DFT results

compound	symmetry	system	method	remark	result	experiment
Sr2TiNbO6	P4/mmm	+0.8% uniaxial strain along [001]	PBEsol	-	average transverse strain -0.149 %	-
Y2Sc4InN7	Cm	-1.5% uniaxial strain along [100]	PET-OMAD-S (machine-learned potential)	-	average volume per atom 12.2 A^3/atom	-
Li2AgIn	F-43m	-	rev-vdW-DF2	-	average volume per atom 17.9 A^3/atom	volume 17.74 Å³/atom (diffraction)
Sn$_3$SiO$_8$	Pmmm	-2% biaxial strain in the (010) plane	r²SCAN+rVV10	-	m$_h$* (harmonic average over directions) 1.740 mₑ	-
ScVBr$_6$	P$\bar{3}$1m	+2% uniaxial strain along [1-100], other dimensions held	optB88-vdW	-	theoretical band gap 0.00 eV	-
TiVSi	R3m	at 6 GPa	PBEsol	-	unit-cell parameter a 6.786 angstrom; cell length c 13.26 angstrom; volumetric mass density 4.782 g/cm³; mean nearest-neighbour distance 2.390 angstrom; smallest first-neighbour distance of titanium 2.403 angstrom; longest Ti bond length in the first coordination shell 2.759 angstrom	-
ThSb$_2$	P4/nmm	-	PET-OMat-S (machine-learned potential)	-	elastic stiffness constant C$_{44}$ 19.18 GPa; ν$_H$ 0.326; longitudinal acoustic velocity (polycrystalline average) 3.536 km s⁻¹; transverse sound velocity v$_t$ of the polycrystalline aggregate 1.796 km s⁻¹; elastic Debye temperature θ$_D$ 193.1 K	-
HfTi$_3$Si$_4$	P2$_1$/m	-1.5% biaxial strain in the (001) plane	PBE	-	longest Si bond length in the first coordination shell 2.847 angstrom; strain component in the direction normal to (001) 0.820 %	-
EuRu$_2$GaAs	I4mm	+0.75% biaxial strain in the (001) plane	PBE	doubtful	mean density of states in a window of roughly ±0.2 eV centred on E$_F$ 1.163 states/eV per atom; spin polarisation near the Fermi level 57.24 %	-
KLaSn$_2$O$_6$	P4/mmm	at 7.5 GPa	r²SCAN	-	average volume per atom 12.9 A^3/atom	-
Mn$_3$FeGe$_4$	R3	-	PBE	-	magnetic moment 0.90 μB per atom	-
Rh5PtB6	R32	-0.5% biaxial strain in the (0001) plane	r²SCAN	doubtful	mean density of states in a window of roughly ±0.4 eV centred on E$_F$ 0.221 states/eV per atom	-
Si$_2$GeSn	P3m1	-1.5% biaxial strain in the (0001) plane	r²SCAN	without LO-TO splitting	highest optical phonon frequency at Γ 396 1/cm	-
BaSrZr2O6	Amm2	-2.4% uniaxial strain along [001]	HSE06	-	theoretical lowest direct bandgap 4.969 eV	-
In$_3$Ag$_5$O$_4$	C2/m	-	MACE-MPA-0 (machine-learned potential)	-	E$_{form}$ -0.33 eV/atom	-
famatinite Cu$_3$SbS$_4$	-	+1% biaxial strain in the (001) plane	r²SCAN	-	average volume per atom 19.5 A^3/atom	unstrained Cu3SbS4 (I-42m): volume 19.55 Å³/atom (diffraction)
FeIn$_2$S$_4$	Fd$\bar{3}$m	+3.6% uniaxial strain along [001], other dimensions held	PBEsol	-	mean nearest-neighbour distance 2.406 angstrom; smallest first-neighbour distance of iron 2.317 angstrom; longest Fe bond length in the first coordination shell 2.317 angstrom	-
PtInAl	F-43m	+1.2% biaxial strain in the (001) plane	LDA	-	lowest zone-center optical phonon frequency (negative if imaginary) 162.4 1/cm	-
PtPdGeSi	P4mm	-	PET-OMat-S (machine-learned potential)	-	E$_{form}$ -0.43 eV/atom	-
Ga$_2$PSb	P$\bar{4}$m2	-	LDA	-	E$_{form}$ -0.20 eV/atom	-
Cd$_2$Hg$_2$S$_2$TeSe	Pm	+2.4% uniaxial strain along [001]	Stillinger-Weber (force field)	-	average volume per atom 28.0 A^3/atom	-
InTe	C2/m	-	PBE+D3(BJ)	-	volumetric mass density 6.656 g/cm³; mean nearest-neighbour distance 2.868 angstrom; unit-cell parameter a 12.33 angstrom; b-axis length 4.441 angstrom; cell length c 4.705 angstrom; conventional unit-cell parameter β 110.1 deg	InTe (I4/mcm): density 6.29 g/cm³ (298 K)
Ta3V8W	R3m	+2.4% biaxial strain in the (0001) plane, other dimensions held	PBE	-	mean density of states in a window of roughly ±0.4 eV centred on E$_F$ 0.873 states/eV per atom; strain energy E$_s$ 22.23 meV/atom; half-trace of the in-plane stress tensor (compression negative) 9.714 GPa	-
CsKHCl	P4mm	+1.2% uniaxial strain along [001]	optB88-vdW	-	average volume per atom 33.3 A^3/atom	-
FePt	P-6m2	-	rVV10	-	average volume per atom 14.5 A^3/atom	FePt (P4/mmm): volume 13.80 Å³/atom (diffraction)
ZrMnSi$_2$	Pmn2$_1$	-	PET-OMat-S (machine-learned potential)	without LO-TO splitting	highest optical phonon frequency at Γ 415 1/cm	-
CaMg$_{14}$Ta	P$\bar{6}$m2	-	PBEsol	-	lowest zone-center optical phonon frequency (negative if imaginary) 65.54 1/cm	-
Sc$_2$MgHfO$_6$	R$\bar{3}$	at 3 GPa	PBE0+D3(BJ)	-	theoretical band gap 6.97 eV	-
CdZnNb2S7	C2	-0.75% biaxial strain in the (001) plane	optB88-vdW	doubtful	CBM effective mass 1.33 mₑ	-
TiPb$_2$S$_6$	P$\bar{3}$m1	+1.5% biaxial strain in the (0001) plane, other dimensions held	PBE0	doubtful: the step to a band edge, which was taken from another method's bands, may not hold here	theoretical lowest direct bandgap 1.770 eV	-
HfNbNi6	P-6m2	-	MACE-MPA-0 (machine-learned potential)	-	elastic stiffness constant C$_{44}$ 77.66 GPa; ν$_H$ 0.312; longitudinal acoustic velocity (polycrystalline average) 5.617 km s⁻¹; transverse sound velocity v$_t$ of the polycrystalline aggregate 2.936 km s⁻¹; elastic Debye temperature θ$_D$ 419.4 K	-
MgMnSeTe	Pmm2	-	PBEsol	not the ground state	volumetric mass density 4.185 g/cm³; mean nearest-neighbour distance 2.585 angstrom; unit-cell parameter a 4.325 angstrom; b-axis length 4.344 angstrom; cell length c 6.037 angstrom; avg. NN distance at the Mn site (4 neighbors) 2.611 angstrom	-